When tetragonal BaWO4 is calculated with r²SCAN, under hydrostatic pressure, the bulk modulus is 63 GPa. Experiment gives it a bulk modulus of 57 GPa (scheelite, powder x-ray diffraction under pressure).
We ran vdW-DF2 on orthorhombic BeSiN2 (#33) and found that its bulk modulus is 207 GPa.
When eitelite Na2Mg(CO3)2 is calculated with r²SCAN+rVV10, Reuss's bound, as under hydrostatic pressure, the bulk modulus is 78 GPa. In the lab, it shows a bulk modulus of 68.6 GPa (single crystal, synchrotron single-crystal XRD in a diamond-anvil cell).
We ran BEEF-vdW on O'3-NaNiO2 (#12) and found that its bulk modulus is 106 GPa. When it is measured, the bulk modulus is 119.6 GPa (monoclinic Jahn-Teller distorted layered, 290 K, high-pressure neutron powder diffraction).
When Zr2SnC MAX phase (#194) is calculated with r²SCAN+D4, the bulk modulus is 139 GPa.
When CdSiP2 (#122) is calculated with BEEF-vdW, the bulk modulus is 74 GPa. In experiments on CdSiP2 (I-42d), the bulk modulus is 97 GPa (chalcopyrite).
We ran rVV10 on cubic Laves phase NbCr2 and found that its bulk modulus is 227 GPa. When it is measured, the bulk modulus is 229.4 GPa (experiment quoted from Chu et al. 1995).
We ran r²SCAN+D4 on tetragonal ZnF2 and found that its bulk modulus is 119 GPa. In experiments on it, the bulk modulus is 105.2 GPa (adiabatic).